Simulation summary

Crystal & Symmetry & Case & Method & Remark & Result & expt. \\
\hline
orthorhombic germanium(II) selenide & - & sheet, 2 layers & HSE06@PBE & - & calculated band gap 1.48 eV & GeSe (Pnma): band gap 1.26 eV (nanostructure, 4 layers, diffuse reflectance) \\
w-boron nitride & - & (11$\bar{2}$0) face, 5.1 Å film & DFT-LDA & - & electron affinity 3.07 eV & BN (cubic, F-43m): electron affinity -0.3 eV \\
PbAs2O6 & P-31m & - & DFT (PBE) & - & shear modulus (Hill average) 54.49 GPa; Young's modulus (Hill average) 140.7 GPa; elastic constant C11 251.9 GPa; elastic constant C12 101.0 GPa; elastic constant C13 57.21 GPa; elastic constant C33 138.4 GPa & - \\
InScGaAlO$_6$ & #146 & Pb replacing In, 1 in 4 & DFT (PBEsol) & - & lattice constant a 5.152 Å; lattice constant c 14.01 Å; mean distance from the doped site to its 6 nearest neighbours 2.346 Å; change in volume per atom 1.349 % & - \\
CdZn$_2$S$_2$Se & #119 & (100) face, 9.9 Å film & HSE06@PBE & - & calculated band gap 2.71 eV & - \\
SiSn & #156 & As replacing Sn (site 4 of 6), 1 in 18 & PET-OMat-S (machine-learned potential) & - & substitution energy 0.21 eV & - \\
Co$_2$Pt$_3$Ni & #12 & - & DFT (PBEsol) & - & formation energy -0.03 eV/atom & - \\
Al$_4$PAs$_2$Sb & #6 & Ge replacing Sb, 1 in 4 & DFT (PBE) & - & calculated widest gap near the Fermi level 0.659 eV; calculated gap between filled and empty levels 0.000 eV & - \\
fcc cobalt metal & - & (111) face, 10.0 Å film & EAM (force field) & - & surface energy 2.33 J/m2 & Co (Fm-3m): mean surface energy 2.282 J/m² (high temperature, near melting point) \\
BaCaCu4O4 & I-4m2 & - & TPSS & - & hole mass (harmonic mean over directions) 3.735 m_e & - \\
In$_2$GaAlO$_6$ & #187 & neutral vacant O site (next to 3 Al), 30-atom cell, from the pure elements & PBE+D3(BJ) & doubtful: it includes the strain energy of another functional's geometry & formation energy 6.28 eV & - \\
ScHf$_5$ & #189 & (10$\bar{1}$0) face, 14.3 Å film & DFT (PBE) & - & work function 2.74 eV & - \\
GaS & - & sheet & MS2 & - & electron affinity 3.77 eV & - \\
A15 Nb3Al & Pm-3n & W substituting for Nb, 1 in 24 & LAK & - & density of states within about 0.4 eV of the Fermi level 1.121 states/eV per atom & - \\
Mg2SSe & P-4m2 & - & GW (G0W0@PBEsol) & - & calculated band gap 4.23 eV & - \\
InGaSSe & #156 & sheet, 4 layers & PBE+D3(BJ) & - & hole mass (harmonic mean over directions) 2.233 m_e & - \\
Bi7SbTe12 & R3m & - & DFT-LDA & - & volume 32.6 Å³/atom & - \\
ScBiSb$_2$Se$_3$Te$_3$ & - & Sn replacing Sb (next to 2 Se and 4 Te) in a sheet, 1 in 4 & DFT (PBE) & - & calculated widest gap near the Fermi level 0.673 eV; calculated gap between filled and empty levels 0.000 eV & - \\
CrAu4 & I4/m & (110) surface, 13.8 Å film & DFT (PBEsol) & - & density of states within about 0.2 eV of the Fermi level 0.478 states/eV per atom; spin polarisation near the Fermi level 33.13 %; largest spin moment on one atom 3.694 μB & - \\
HfPtS4 & P2/m & - & HSE06@PBE & - & calculated band gap 1.31 eV & - \\
magnesium metavanadate & #12 & (110) face, 6.5 Å film & DFT (PBEsol) & - & calculated band gap 2.53 eV & - \\
Mg$_2$SnS$_3$ & #164 & - & r²SCAN+D3(BJ) & - & volume 19.7 Å³/atom & - \\
ZrPtSi$_2$ & #26 & (010) face, 6.9 Å film & r2SCAN meta-GGA & doubtful: it includes the strain energy of another functional's geometry & surface energy 2.43 J/m2 & - \\
Cd3SSeTe & Cm & (010) surface, 8.8 Å film & HSE06 hybrid DFT & - & electron affinity 3.92 eV & - \\